Calculated properties

1. Ba2SrSnHf4O12 (space group I4/mmm): PBE theoretical band gap 3.46 eV
2. zinc-blende silicon carbide, (1 1 0) surface plane, 15.4 Å film, hydrogen-capped: optB88-vdW theoretical band gap 1.85 eV [lab value: bulk SiC (3C, F-43m): band gap = 2.39 eV]
3. SeS2 (space group C2): r²SCAN+D3(BJ) theoretical band gap 1.56 eV
4. rock-salt TiC (space group Fm-3m): vdW-DF2 theoretical band gap 0.00 eV
5. monoclinic Mg4SSeTe2 (space group Pm): GLLB-SC theoretical band gap 4.23 eV
6. GeSb<sub>2</sub>Se<sub>4</sub> (space group R3m): HSEsol theoretical band gap 0.45 eV
7. Ga3P3H2 (space group R3m), sheet, 1 layer: r²SCAN+D3(BJ) theoretical band gap 1.71 eV
8. AlAs (aluminum arsenide), slab cut parallel to the (10-10) plane, about 14 Å thick, with Sb for the outermost As: HSE06 theoretical band gap 1.31 eV
9. In<sub>2</sub>ScN<sub>3</sub> (space group Cmc2<sub>1</sub>): HSE06 theoretical band gap 2.56 eV
10. MoTiSi<sub>2</sub> (space group P2<sub>1</sub>/m), (0 1 0) surface plane, 9.9 Å film: vdW-DF-cx theoretical band gap 0.00 eV
11. beta-tin nitride (space group P6<sub>3</sub>/m), (0001) surface plane, 5.2 Å film: r2SCAN theoretical band gap 0.19 eV [lab value: bulk Sn3N4 (γ, spinel, Fd-3m): band gap = 1.55 eV]
12. GaInN<sub>2</sub> (space group Cm): HSE06@PBE theoretical band gap 1.50 eV [lab value: In0.5Ga0.5N (alloy, wurtzite, P63mc): band gap = 1.75 eV (film, 295 K, optical absorption)]
13. rock-salt PbTe (space group Fm-3m), (110) surface, 18.6 Å film: HSE06@PBE theoretical band gap 1.23 eV [lab value: bulk PbTe (Fm-3m): band gap = 0.29 eV (powder, diffuse reflectance)]
14. Li<sub>4</sub>H<sub>8</sub>O<sub>4</sub>Br<sub>3</sub>Cl (space group Pm): HSE06@PBE theoretical band gap 5.89 eV
15. SiSSe (space group P3m1), nanosheet, 1 layer: HSE06 theoretical band gap 1.41 eV
16. GeSb<sub>2</sub>Te<sub>4</sub> (GST124) (space group R3m): rev-vdW-DF2 theoretical band gap 0.21 eV